{"compound": "GdBiV2O8", "space_group": "I-4m2", "method": "r²SCAN", "volume per atom [Å³ per atom]": 14}
{"compound": "Zn4Si8O17(BO3)2", "space_group": "P1", "method": "r²SCAN", "ΔHf [eV per atom]": -2.6}
{"compound": "BaY3Te4", "space_group": "P63mc", "method": "r²SCAN", "intermediate-to-maximum principal plasma frequency ratio": 1, "planar-surface αs [%]": 55, "visible light transmittance of a film 200 nm thick [%]": 6, "plasmonic figure of merit −ε′/ε″ at 555 nm": 0.00, "optical reflectivity at a wavelength of 555 nm [%]": 9, "ΔR between polarizations at 555 nm [points]": 4}
{"compound": "Ho3Tm2S6", "space_group": "C2/m", "method": "r²SCAN", "mass density [g/cm3]": 7.07, "decomposition energy ΔEd (compound minus competing phases) [meV per atom]": 4, "density of states at the Fermi level [per eV per atom]": 0.35}
{"compound": "Ca3Ta4Nb2O12", "space_group": "Cmm2", "method": "HSE", "theoretical energy band gap [eV]": 2.0}
{"compound": "La5Bi2O6", "space_group": "I4/mmm", "method": "r²SCAN", "width of the transparency window above the lowest plasmon [eV]": 0.90, "photon-energy span of the hyperbolic band [eV]": 1.65, "C*": 34, "L*": 42, "a* value": 33, "b*": -3}
{"compound": "PdPo", "space_group": "P63/mmc", "method": "r²SCAN", "ΔHf [eV per atom]": -0.3}
{"compound": "Ga5AsN6", "space_group": "Cmc21", "method": "TASK", "theoretical Eg^dir − Eg (TASK) [eV]": 0.13}
{"compound": "Ti2V2O9", "space_group": "C2/c", "method": "r²SCAN+U", "ΔHf [eV per atom]": -2.7}
{"compound": "HgTaO3", "space_group": "I4122", "method": "r²SCAN", "total magnetic moment per atom [μB per atom]": 0.0}
{"compound": "SbAs (antimony arsenide)", "space_group": "Pnma", "method": "r²SCAN+rVV10", "compression modulus [GPa]": 29}
{"compound": "Ru2GeSi", "space_group": "P21", "method": "r²SCAN", "mass density [g/cm3]": 9.20, "decomposition energy ΔEd (compound minus competing phases) [meV per atom]": 18, "cohesive energy [eV per atom]": 5.73}
{"compound": "HfSnO3", "space_group": "R3m", "method": "r²SCAN", "total magnetic moment per atom [μB per atom]": 0.0}
{"compound": "Th2CBr2", "space_group": "R-3m", "method": "r²SCAN+rVV10", "photon-energy span of the hyperbolic band [eV]": 0.50, "C*": 22, "L*": 57, "a* value": 0.00, "b*": 22, "minimum plasma energy over polarizations [eV]": 0.10}
{"compound": "Ba5O4", "space_group": "I4/m", "method": "r²SCAN+rVV10", "mass density [g/cm3]": 5.80, "cohesive energy [eV per atom]": 4.96, "density of states at the Fermi level [per eV per atom]": 0.316}
{"compound": "TaVO5", "space_group": "Pnma", "method": "r²SCAN+D4", "ΔHf [eV per atom]": -2.9}
{"compound": "NaLaPt2O6", "space_group": "P21/m", "method": "HSE06 with independent particles", "Abbe number νd calculated with HSE06 bands": 13.6, "ε∞ (HSE06-IPA)": 5.62, "HSE06 absorption coefficient at 193 nm [per μm]": 106.43}
{"compound": "LiAgSe2", "space_group": "P21/c", "method": "r²SCAN+rVV10", "mass density [g/cm3]": 5.50, "decomposition energy ΔEd (compound minus competing phases) [meV per atom]": 108, "cohesive energy [eV per atom]": 3.02}
{"compound": "CdI2-type nickel(IV) oxide", "method": "r²SCAN+U", "shear modulus [GPa]": 43, "E [GPa]": 106}
{"compound": "BiIrSe3", "space_group": "Pnma", "system": "temperature: 300", "method": "derived from AMSET without the carriers' screening of phonons (r²SCAN's bands fitted to HSE06's, with spin-orbit coupling), and from the phonons' Boltzmann equation (r²SCAN+rVV10)", "maximum n-type thermoelectric figure of merit at 600 K (κL scaled from 300 K)": 0.38}
{"compound": "LiSrPbReO6", "space_group": "R3", "system": "gap: HSE06, wavelength: 288, period: 116, width: 35, height: 174", "method": "Meep, on r²SCAN with the gap of HSE06", "extinction ratio of the wire grid at 288 nm [dB]": 47.4, "WGP transmission T (λ = 288 nm) [%]": 40}
{"compound": "PbBiO2Cl", "space_group": "Pnma", "method": "r²SCAN+rVV10", "compression modulus [GPa]": 57, "lab value": "PbBiO2Cl (tetragonal Sillen X, I4/mmm): bulk modulus = 56 GPa (powder, 300 K, high-pressure synchrotron XRD)"}
{"compound": "K2NaSbS4", "space_group": "I-42m", "method": "r²SCAN+rVV10", "mass density [g/cm3]": 2.80, "cohesive energy [eV per atom]": 3.30}
{"compound": "NaCl-type protactinium mononitride", "method": "r²SCAN", "volume per atom [Å³ per atom]": 15}
{"compound": "La2Bi4O9", "space_group": "C2", "method": "at 0 K, r²SCAN", "maximum rij^S [pm/V]": 8.14, "max. n³r^S/ε (ε parallel to the field) [pm/V]": 3.46, "clamped (n³r)_max [pm/V]": 107.3}
{"compound": "Hf2S (dihafnium sulfide)", "space_group": "P-3m1", "system": "ISPIN = 1", "method": "r²SCAN", "ΔHf [eV per atom]": -1.1}
{"compound": "ZrTeO4", "space_group": "C2/c", "system": "(121) surface", "method": "r²SCAN", "remark": "perhaps lowered by a distortion", "surface formation energy [J/m²]": 0.2}
{"compound": "LiC5", "space_group": "Cmmm", "system": "spin-orbit: if heavy", "method": "linear response in r²SCAN", "electron-phonon coupling constant": 0.38}
{"compound": "Ga4SnSb2Se", "space_group": "I-42m", "method": "strained cells' stresses (r²SCAN+rVV10)", "longitudinal elastic modulus (AMSET input) [GPa]": 95}
{"compound": "Ba3MgTe2S3", "space_group": "P63/m", "system": "temperature: 600, bands: hse06, doping: 19", "method": "Boltzmann transport at a constant relaxation time (r²SCAN's bands fitted to HSE06's, with spin-orbit coupling)", "CRTA Seebeck coefficient α at 600 K for 10¹⁹ cm⁻³ electron doping [uV/K]": -425, "electron conductivity effective mass at 600 K and a carrier concentration of 10¹⁹ cm⁻³ [m0]": 0.16, "n-type complexity factor Nv*K* at 600 K and n = 10¹⁹ cm⁻³": 24.4, "maximum n-type power factor at 600 K (τ = 10 fs) [μW/(cm K²)]": 89.6, "(S²σ)_max for electron doping along the highest-PF axis (CRTA, τ = 10 fs, T = 600 K) [μW/(cm K²)]": 268.7, "ratio of the maximum n-type power factor along the best axis to the worst-axis power factor at the same carrier concentration and 600 K": 1000}
{"compound": "Zr4WGe3", "space_group": "P-31m", "method": "r²SCAN", "volume per atom [Å³ per atom]": 19}
{"compound": "Mg2NiAl3", "space_group": "P63/mmc", "method": "GGA-PBEsol", "compression modulus [GPa]": 86}